Computed values

## LaCaNaF6 (P3), -3% isotropic strain within the (0001) plane
DFT (LDA) results
average volume per atom: 12.1 Å³ per atom

## CuIrMo6 (P4/mmm)
DFT-r2SCAN results
phonon-limited basal-plane resistivity at 300 K: 17.66 micro-ohm cm
phonon-limited resistivity along the c axis at 300 K: 21.74 micro-ohm cm
electron-phonon coupling strength λ: 0.749
conduction-electron mean free path at 300 K: 4.200 nm

## InPtZr (P6_3/mmc)
DFT-PBEsol results
single-crystal elastic constant C33: 229.7 GPa
single-crystal elastic constant C44: 44.71 GPa
Drude ħω_p (rms average over x, y and z): 4.704 eV
intraband plasma frequency ωp (E ∥ ab): 4.008 eV
Drude plasma energy ħω_p along the c axis: 5.853 eV
direction-averaged ρλ: 14.26 10⁻¹⁶ Ω m²

## HfTiN2 (R-3m)
DFT-PBEsol results
ΔHf: -1.87 eV/atom

## NbTi3N4 (Pmmm), on the lattice of HfTi3N4
DFT-PBEsol results
D(E) averaged from about 0.2 eV below to about 0.2 eV above EF: 0.414 states/eV per atom

## D022 Pd3Ta (I4/mmm), -1.5% isotropic strain within the (001) plane
revTPSS results
D(E) averaged from about 0.2 eV below to about 0.2 eV above EF: 0.342 states/eV per atom
Fermi-surface average of vF: 5.450 10⁵ m/s
ΔE vs. the undeformed cell: 8.149 meV per atom
⟨σ∥⟩ (tension positive): -5.871 GPa

## GaAlLu6N2 (Fm-3m)
optB88-vdW results
ΔHf: -1.05 eV/atom

## SnKH (Ama2)
DFT-r2SCAN results
remark: without LO-TO splitting
highest optical phonon frequency at Γ: 1530 cm⁻¹

## Ti2IrAl5 (C222)
DFT-r2SCAN results
resistivity ρ at 300 K: 46.3 micro-ohm cm

## AlGa2NAs2 (P3m1), using the In2AlNAs2 cell parameters
DFT-r2SCAN results
lowest optical phonon frequency at Γ (imaginary shown as negative): 36.04 cm⁻¹

## CdCa2Te2S (Immm)
DFT-r2SCAN results
average electron effective mass: 0.69 m0

## Hg2AgBS4 (I-4), using the AgHg2BSe4 cell parameters
DFT-r2SCAN results
lowest optical phonon frequency at Γ (imaginary shown as negative): 17.11 cm⁻¹

## BiIn2Ni4Ti4Sb (I-4)
HSEsol results
remark: without LO-TO splitting
highest optical phonon frequency at Γ: 275 cm⁻¹

## InCd2LiTe3Se (Cm)
DFT-HSE06 results
volumetric mass density: 5.165 g cm⁻³
mean NN distance: 2.680 Å
lattice parameter a: 9.099 Å
unit-cell parameter b: 9.039 Å
lattice constant c: 7.745 Å
angle between the a and c axes of the conventional cell: 125.3 deg

## GaNb2SnSb2 (P-4m2)
mBEEF results
ΔHf: -0.32 eV/atom

## cubic perovskite strontium ferrate(IV) (Pm-3m), -3% isotropic strain within the (110) plane
DFT-HSE06 results
lowest optical phonon frequency at Γ (imaginary shown as negative): 153.8 cm⁻¹

## Cd3SbClI2 (Pm)
DFT-PBEsol results
polycrystalline transverse sound velocity: 1.122 km s⁻¹
Debye temperature from elastic wave velocities: 112.1 K

## InYN2 (Pmn2_1)
TASK results
average electron effective mass: 0.32 m0

## SnAl2ZnN4 (I-4)
PET-OMAD-S (machine-learned potential) results
average volume per atom: 11.8 Å³ per atom

## Mg2RuZn (Imm2)
DFT-r2SCAN results
D(E) averaged from about 0.2 eV below to about 0.2 eV above EF: 0.464 states/eV per atom
Fermi-surface average of vF: 4.836 10⁵ m/s
Drude ħω_p (rms average over x, y and z): 4.604 eV
direction-averaged ρλ: 12.59 10⁻¹⁶ Ω m²

## HfNiCuIn (F-43m)
DFT-HSE06 results
remark: doubtful: it includes the strain energy of another functional's geometry
ΔHf: -0.38 eV/atom

## GdOF (gadolinium oxyfluoride) (P4/nmm)
DFT-r2SCAN results
largest single-site spin moment (m_max): 6.925 μB

## chalcopyrite MgSiN2 (I-42d), +3% uniaxial strain along [110]
DFT-PBEsol results
remark: without LO-TO splitting
highest optical phonon frequency at Γ: 860 cm⁻¹
lab value: unstrained MgSiN2 (wurtzite-derived orthorhombic, Pna21): highest zone-centre phonon 1026 cm⁻¹ (powder, Raman)

## Sn2Sr3BaS8 (C2)
WC results
remark: doubtful: it includes the strain energy of another functional's geometry
energy of mixing ΔE_mix (reference states: Sr2SnS4 and Ba2SnS4, both in space group Ama2): 3.251 meV per atom